Calculations on In2Ga3PSb4 in R3m with DFT (r2SCAN) (remark: doubtful: it includes the strain energy of another functional's geometry) yield an E_f of -0.19 eV/atom. With DFT (r2SCAN), we obtain for Hg₂SeTe in #47 (remark: doubtful) an E_f of -0.05 eV/atom. Calculations on KTlO₂ in #227 with DFT (PBEsol) yield an E_f of -0.60 eV/atom. Calculations on Sn3PbSeS3 in Immm with r2SCAN+rVV10+SOC (remark: doubtful: it includes the strain energy of another functional's geometry) yield an E_f of -0.49 eV/atom. Calculations on Cd₃P₂ in #206 with DFT (PBE) yield an E_f of -0.07 eV/atom. Measurements on Cd3P2 (P42/nmc) find a formation enthalpy of -0.238 eV/atom (298 K). Calculations on SmFe₆Se₈ in #148 with DFT (PBE) yield an E_f of -0.70 eV/atom. Calculations on Na₂Hf₃Cl₈ in #166 with DFT (PBEsol) yield an E_f of -1.74 eV/atom. Calculations on SiPCl in #46 with PBE+D3(BJ) yield an E_f of -0.16 eV/atom. With DFT (PBEsol), we obtain for MgCdZn₂S₄ in #6 an E_f of -0.98 eV/atom. With DFT (LDA), we obtain for RuCo₂Si₆ in #164 (remark: doubtful: it includes the strain energy of another functional's geometry) an E_f of -0.50 eV/atom. Calculations on IrPd₃Si₄ in #99 with DFT (r2SCAN) yield an E_f of -0.50 eV/atom. With DFT (PBE), we obtain for YNbC₂ in #166 an E_f of -0.50 eV/atom. Calculations on L12 TaRh₃ with DFT (PBEsol) yield an E_f of -0.62 eV/atom. With WC, we obtain for TaNb₃N₄ in #25 an E_f of -1.52 eV/atom. Calculations on β-Ge₃N₄ with SevenNet-0 (machine-learned potential) yield an E_f of -0.12 eV/atom. When Ge3N4 (phase not stated) is measured, the formation enthalpy is -65.3 kJ/mol (298 K). Calculations on MoReS₂Te₂ in #187 with r2SCAN+D3(BJ)-ATM+SOC (remark: doubtful: it includes the strain energy of another functional's geometry) yield an E_f of -0.30 eV/atom. Calculations on TaPtS2Se2 in C2/m with rVV10 yield an E_f of -0.54 eV/atom. With BLYP+D3, we obtain for Ga₃AsSb₂ in #156 an E_f of -0.28 eV/atom. With r2SCAN+rVV10, we obtain for CaSrZr2O6 in Pmm2 (remark: doubtful: it includes the strain energy of another functional's geometry) an E_f of -3.55 eV/atom. Calculations on HfZr3Ti2N6 in P-3m1 with DFT (PBEsol) yield an E_f of -1.93 eV/atom. With DFT (PBEsol), we obtain for Ge7Si9 in P3m1 (remark: doubtful: it includes the strain energy of another functional's geometry) an E_f of 0.02 eV/atom. Calculations on Zn2SeTe in P3m1 with DFT (LDA) yield an E_f of -0.50 eV/atom. With DFT (PBE), we obtain for Pt6ZnAl in P4/mmm an E_f of -0.50 eV/atom. With r2SCAN+rVV10, we obtain for Ge₂SSe in #38 (remark: doubtful: it includes the strain energy of another functional's geometry) an E_f of -0.20 eV/atom. With SevenNet-0 (machine-learned potential), we obtain for LiHTe in Pmc21 an E_f of -0.43 eV/atom. Calculations on GeHfCSn in #156 with rev-vdW-DF2 yield an E_f of 0.40 eV/atom. Calculations on InGa₂Sb₂Bi in #156 with DFT (PBEsol) yield an E_f of -0.04 eV/atom. Calculations on MgTiO3 in C2/c with optB88-vdW yield an E_f of -3.31 eV/atom. In the lab, MgTiO3 (R-3) shows a formation enthalpy of -1570 kJ/mol (298 K, Kubaschewski's thermochemical tables). With DFT (PBEsol), we obtain for Pb₂SeS in #123 an E_f of -0.54 eV/atom. Calculations on Mo₃WSi₈ in #71 with MACE-MPA-0 (machine-learned potential) yield an E_f of -0.47 eV/atom. With rVV10, we obtain for ScNbZr2F6 in Amm2 an E_f of -2.56 eV/atom. Calculations on Sn5Ge3O8 in Imm2 with r2SCAN+rVV10 yield an E_f of -1.31 eV/atom.